Calculated properties

Calculations on TiN (under uniaxial strain of +1.5% in the [001] direction) with PBEsol (remark: without LO-TO splitting) yield a highest optical phonon frequency at Γ of 541 cm^-1. In experiments on AgBr (Fm-3m), the highest zone-centre phonon is 85 cm⁻¹ (25 K, far-infrared reflection). Calculations on rock-salt AgBr with PBEsol (remark: without LO-TO splitting) yield a highest optical phonon frequency at Γ of 87 cm^-1. In experiments on unstrained CdSe (zincblende, F-43m), the zone-centre TO phonon is 169 cm⁻¹ (300 K). Calculations on zinc-blende CdSe [F$\bar{4}$3m] (+3% strain along the [001] axis, no transverse cell relaxation) with bond-order (force field) (remark: without LO-TO splitting) yield a highest optical phonon frequency at Γ of 219 cm^-1. With PET-OMat-S (machine-learned potential), we obtain for InGaPAs [R3m] ((0001) biaxial strain, ε = -0.5%) (remark: without LO-TO splitting) a highest optical phonon frequency at Γ of 305 cm^-1. With PET-MAD-S 1.6 (machine-learned potential), we obtain for YScBN$_3$ [C2/m] (remark: without LO-TO splitting) a highest optical phonon frequency at Γ of 1210 cm^-1. In the lab, unstrained Ge (diamond, Fd-3m) shows a highest zone-centre phonon of 300.7 cm⁻¹ (single crystal, 298 K, Raman scattering). Calculations on 4H-Ge (+3.38% shear, axes [1$\bar{1}$00] and [0001]) with LDA (remark: without LO-TO splitting) yield a highest optical phonon frequency at Γ of 296 cm^-1. As measured, unstrained Si3N4 (P31c) has a highest zone-centre phonon of 1034 cm⁻¹ (powder, Raman spectroscopy at room temperature). With PBEsol, we obtain for α-Si$_3$N$_4$ ((0001) biaxial strain, ε = -2.4%) (remark: without LO-TO splitting) a highest optical phonon frequency at Γ of 1055 cm^-1. Calculations on InAlSb2 [P-4m2] (+2.4% uniaxial strain along [001], other dimensions held) with PBE+D4 (remark: without LO-TO splitting) yield a highest optical phonon frequency at Γ of 306 cm^-1. Calculations on ScTaInAs [Pmmn] with PET-OMAD-S (machine-learned potential) (remark: without LO-TO splitting) yield a highest optical phonon frequency at Γ of 291 cm^-1. With MACE-MPA-0 (machine-learned potential), we obtain for wurtzite CuH (remark: without LO-TO splitting) a highest optical phonon frequency at Γ of 1119 cm^-1. Calculations on NaZn$_2$ [P6/mmm] with r2SCAN (remark: without LO-TO splitting) yield a highest optical phonon frequency at Γ of 200 cm^-1. With PET-OMat-S (machine-learned potential), we obtain for CdFeO2 [P4/mmm] (remark: without LO-TO splitting) a highest optical phonon frequency at Γ of 447 cm^-1. With PBEsol, we obtain for Mg$_2$SSe [P3m1] (remark: without LO-TO splitting) a highest optical phonon frequency at Γ of 331 cm^-1. Calculations on Ga$_3$AlAs$_4$ [Pmm2] ((100) biaxial strain, ε = -2%) with PBEsol (remark: without LO-TO splitting) yield a highest optical phonon frequency at Γ of 374 cm^-1. When AlN (F-43m) is measured, the highest zone-centre phonon is 646 cm⁻¹ (film, infrared spectroscopic ellipsometry). With r2SCAN+D4, we obtain for AlN (under 3 GPa) (remark: without LO-TO splitting) a highest optical phonon frequency at Γ of 757 cm^-1. With MACE-MPA-0 (machine-learned potential), we obtain for Ru2CoPdSi8 [R3m] (remark: without LO-TO splitting) a highest optical phonon frequency at Γ of 361 cm^-1. Calculations on SiSn [Pmma] (-2.4% biaxial strain in the (100) plane) with PBEsol (remark: without LO-TO splitting) yield a highest optical phonon frequency at Γ of 407 cm^-1. With PBEsol, we obtain for MgCdZn$_2$O$_4$ [Amm2] (+1.6% strain along the [010] axis, no transverse cell relaxation) (remark: without LO-TO splitting) a highest optical phonon frequency at Γ of 568 cm^-1. With r2SCAN, we obtain for NiAs-type NiTe ((0001) biaxial strain, ε = +1%) (remark: without LO-TO splitting) a highest optical phonon frequency at Γ of 199 cm^-1. Calculations on Zr$_5$C$_2$N$_3$ [R$\bar{3}$m] with MACE-MPA-0 (machine-learned potential) (remark: without LO-TO splitting) yield a highest optical phonon frequency at Γ of 543 cm^-1. With PBEsol, we obtain for Tl$_3$AsO$_3$ [R3m] (remark: without LO-TO splitting) a highest optical phonon frequency at Γ of 635 cm^-1. With PET-OMat-S (machine-learned potential), we obtain for MnRuPt$_2$Ni$_4$ [Pmm2] (remark: without LO-TO splitting) a highest optical phonon frequency at Γ of 246 cm^-1. With PBEsol, we obtain for InAlGe [P63/mmc] (remark: without LO-TO splitting) a highest optical phonon frequency at Γ of 303 cm^-1. Calculations on LiCdSn [P6$_3$/mmc] with MACE-MPA-0 (machine-learned potential) (remark: without LO-TO splitting) yield a highest optical phonon frequency at Γ of 229 cm^-1.